At the r2SCAN level, the (100) surface of AgCuSe2 (space group C2/m) shows a work function Φ of 5.42 eV.
At the r2SCAN+rVV10 level, C8F8 (space group I41/a, tetragonal) shows a rigidity modulus of 5 GPa and a Young's modulus (Y) of 13 GPa.
At the r2SCAN+rVV10 level, Rb2SiAs2 (space group Ibam, orthorhombic) shows an Eb (hydrogenic donor) of 194.1 meV, a donor Bohr radius of 4.5 Å and a static relative permittivity εr screening a point charge of 8.6.
At the r2SCAN level, the Mg2Ni3Si Laves phase(20-25) surface (spin-paired calculation) shows a work function Φ of 3.94 eV.
According to r2SCAN+rVV10, In2SnSe (space group P-3m1, trigonal) has a heat of formation of -0.18 eV/atom.
According to r2SCAN, Pr12Ni6In (space group Im-3) has a V/N of 27.4 Å3/atom.
According to HSE06, Mg2CdZn2S5 (space group Cmc21, orthorhombic) has a heat of formation of -1.17 eV/atom.
At the r2SCAN level, the MoRh16Pt7(20-1) surface (space group Cm, monoclinic) shows a specific surface energy of 2.39 J/m2.
At the learned potential, on a structure that it relaxed and DFT didn't level, the Pd5B(010) surface (space group P21/c, monoclinic) shows an E_ads(H) from an ML potential on its own relaxed geometry without DFT relaxation of -0.43 eV.
According to LDA against the same mixture relaxed again, ScGe2 (space group Cmcm, orthorhombic) (compare: mixture) has a LDA energy relative to the mixture of competing phases of -51 meV/atom.
According to r2SCAN+rVV10, SrPd2In (space group Pna21, orthorhombic) has a heat of formation of -0.68 eV/atom.
According to r2SCAN+rVV10, WGa15Si8Te8 (space group C2, monoclinic) has a K0 of 60 GPa.
At the r2SCAN level, the Ag13Ga5(11-3) surface (space group Pm, monoclinic) shows a specific surface energy of 0.87 J/m2.
At the r2SCAN level, Sc3CuGa2 (space group Cmcm, orthorhombic) shows a surface energy of the most stable facet and termination of 1.11 J/m2.
At the r2SCAN level, Na2Al2Si3O10 (space group C2, monoclinic) shows a calculated bandgap energy of 5.16 eV.
At the HSE06 level, beta-TeO2 shows a calculated smallest direct band-gap energy Eg,dir of 3.34 eV. Experimentally, it has an optical gap of 3.7 eV (optical absorption).